Calculated properties

[DFT (LDA)] ordered GeSe0.5Te0.5, 2D form (remark: doubtful): electron affinity (EA) = 3.80 eV
[MS1] 27H-carborundum [P3m1, no. 156], uniaxial [11-20] strain of +1%, laterally clamped: calculated E_gap = 2.30 eV [expt.: unstrained SiC (phase not stated): band gap = 2.3 eV (298 K, one of two polymorphs)]
[GW (G₀W₀@r2SCAN)] orthorhombic HgAgSI [Pmma, no. 51], under biaxial strain of +1.6% in the (001) plane: calculated E_gap = 2.40 eV
[optPBE-vdW] orthorhombic ordered Ga0.625Al0.375Sb [Amm2, no. 38] (remark: doubtful: it includes the strain energy of another functional's geometry): E_form = -0.18 eV per atom
[M06-SX] trigonal PtIrBaO6 [P312, no. 149], under biaxial strain of -0.5% in the (0001) plane: largest local spin magnetic moment μ_spin = 1.609 Bohr magnetons
[DFT (r2SCAN)] hexagonal Ag3Cd [P6_3/mmc, no. 194], +1.5% biaxial strain in (0001), no Poisson relaxation: mean NN distance = 2.954 Å, minimum first-shell distance around Ag = 2.947 Å, longest Ag–X distance (X = first-shell neighbor) = 3.002 Å
[DFT (r2SCAN)] cubic Mn4TaTi [F-43m, no. 216] (remark: doubtful): net spin moment = 0.90 μ_B/atom
[TASK] Pb2SnS2Te [P-3m1]: direction-averaged hole mass mh (harmonic mean) = 0.135 m₀
[DFT (PBEsol)] orthorhombic AlCuPt2 [Cmmm, no. 65]: K0 = 219 GPa
[DFT (r2SCAN)] orthorhombic GaAlAu2Ba [Pmm2, no. 25]: cell length a = 4.632 Å, unit cell dimension b = 4.634 Å, lattice constant c = 10.58 Å, ρ = 9.182 g/cm3, mean NN distance = 2.818 Å, minimum first-shell distance around Au = 2.624 Å
[hybrid DFT (HSE06)] InAl3P2As2 [R3m]: calculated minimum direct band gap = 2.517 eV
[HSE03] tetragonal MnAu4Te4 [I-42m, no. 121]: calculated E_gap = 0.00 eV
[DFT (PBEsol)] trigonal ordered GaP0.5As0.5 [P3m1, no. 156]: wavenumber of the lowest-lying optical phonon at the Brillouin zone centre (negative if imaginary) = 50.50 cm^-1
[HISS] tetragonal AlNi12P3 [P4/mmm, no. 123]: DOS near EF (about ±0.4 eV) = 0.350 states/eV per atom
[hybrid DFT (HSE06)] tetragonal Al5NiRh4 [P4/mmm, no. 123], lattice parameters set to Co4NiAl5 values: DOS near EF (about ±0.2 eV) = 0.223 states/eV per atom
[DFT (PBEsol)] Sc6ZnS2 [P-62m]: DOS near EF (about ±0.2 eV) = 1.411 states/eV per atom
[DFT (PBEsol)] Sc4FeCo3 [P4/mmm]: net spin moment = 0.03 μ_B/atom
[hybrid DFT (HSE06)] tetragonal CuSrSe2 [P4/mmm, no. 123] (remark: doubtful: it includes the strain energy of another functional's geometry): E_form = -1.09 eV per atom
[DFT (r2SCAN)] trigonal Al4InBAs6 [P3m1, no. 156]: K0 = 76 GPa
[PET-OMat-S (machine-learned potential)] rhombohedral Ga3NiZr2 [R-3m, no. 166]: E_form = -0.56 eV per atom
[hybrid DFT (HSE06)] monoclinic Zn4Hg2S2Te3Se [Cm, no. 8]: calculated E_gap = 0.56 eV
[DFT (PBEsol)] cubic PbHgDy [F-43m, no. 216]: net spin moment = 1.48 μ_B/atom
[HSE06+D3] rhombohedral CB4Cl6O [R3m, no. 160], at 4 GPa: V/N = 17.9 A^3/atom [expt.: CB4Cl6O (R3m) at ambient pressure: volume = 22.69 Å³/atom (292 K, diffraction)]
[DFT (r2SCAN)] rhombohedral CoB2PbO6 [R-3, no. 148]: largest local spin magnetic moment μ_spin = 2.719 Bohr magnetons
[DFT (PBEsol)] tetragonal CuPt4CoRu2 [P4/mmm, no. 123], under biaxial strain of -1.5% in the (001) plane: V/N = 13.5 A^3/atom
[r2SCAN+rVV10] tetragonal Pd9MnTa2 [I4/mmm, no. 139], -2.4% uniaxial deformation along [100] (remark: not the ground state): calculated E_gap = 0.00 eV
[DFT (PBEsol)] Fe6CoNi5 [P2/m], at 9 GPa: V/N = 10.3 A^3/atom
[DFT (r2SCAN)] W5Rh [P4/mmm], on the lattice of Cr5Rh: single-crystal elastic constant C33 = 704.5 GPa, single-crystal elastic constant C44 = 232.2 GPa, Poisson's ratio (Hill) = 0.362, longitudinal acoustic velocity (polycrystalline average) = 6.201 km/s, isotropic aggregate VS = 2.885 km/s, Debye temperature from elastic constants = 409.0 K
[HSE12s+SOC] cubic ordered Hf0.5Zr0.5Co2 [F-43m, no. 216]: calculated E_gap = 0.00 eV
[DFT (PBEsol)] Pb5Mg2Se2Te5 [R3m]: V/N = 29.7 A^3/atom
[DFT (PBEsol)] tetragonal Sn2PdSc [P4/nmm, no. 129]: V/N = 20.4 A^3/atom
[DFT (PBEsol)] TiV2C2 [Immm]: K0 = 217 GPa